Calculated properties

SCAN+rVV10 run on NaVN₂ [#227] finished: calculated bandgap = 0.80 eV
CAM-B3LYP run on Se [#20], uniaxial [100] strain of -0.5% finished: calculated direct band gap = 4.741 eV; vs lab value: unstrained Se (P3221): smallest direct gap 1.95 eV (at an unstated temperature)
GGA-PBEsol run on MgGaF5 [C2/c], -3.6% biaxial strain in the (100) plane finished: CBM effective mass = 0.56 m₀
r²SCAN+D3(BJ) run on C₁₁H₇N [#4], +1.5% equibiaxial strain in (001) finished: CBM effective mass = 3.23 m₀
MACE-MPA-0 (machine-learned potential) run on Pd₃Co₃Pt₂Ni₂ [#99] finished: c44 = 115.5 GPa, ν (Hill average) = 0.308, longitudinal sound speed in the polycrystalline material = 4.985 km/s, isotropic aggregate V_S = 2.625 km/s, θ_D^el = 367.6 K
GGA-PBEsol run on Pt [#166] finished: density of states N(E) averaged over approximately E_F ± 0.2 eV = 1.843 states/eV per atom, mean carrier speed at the Fermi energy = 3.486 10⁵ m/s, G_Hill = 59.40 GPa, E_VRH = 166.6 GPa, c11 = 416.4 GPa, c12 = 236.4 GPa; vs lab value: Pt (fcc, Fm-3m): shear modulus 61 GPa (commercial purity), Young's modulus 171 GPa (293 K, static)
DFT-LDA run on Ba₃PbO₄ [#65] finished: hole effective mass (harmonic mean over directions) = 0.652 m₀, G_Hill = 40.14 GPa, E_VRH = 105.0 GPa, ν (Hill average) = 0.308, longitudinal sound speed in the polycrystalline material = 4.424 km/s
r²SCAN run on Ba₂Lu₂O₅ [#46], +0.75% equibiaxial strain in (100) finished: average volume per atom = 18.0 Å³/atom
GGA-PBEsol run on La4CoBiSb [Amm2] finished: average volume per atom = 28.8 Å³/atom
r²SCAN run on Mg3Hg2SeTe4 [R3m], +1% biaxial strain in the (0001) plane finished: calculated direct band gap = 0.745 eV
GLLB-SC run on Al₂S₃ [#8], in the Ga₂S₃ lattice finished: CBM effective mass = 0.51 m₀
MS0 run on HgS [#194] (remark: doubtful: it relaxed to a cell whose proportions differ from the given one's by over 8%) finished: reflectance (589 nm) = 21.83 %, RI at 589 nm = 2.405, extinction coefficient κ (λ = 589 nm) = 0.844, RI at 193 nm = 1.776, extinction coefficient κ (λ = 193 nm) = 1.391; vs lab value: HgS (cinnabar): refractive index 2.905 (at 589 nm, birefringent crystal)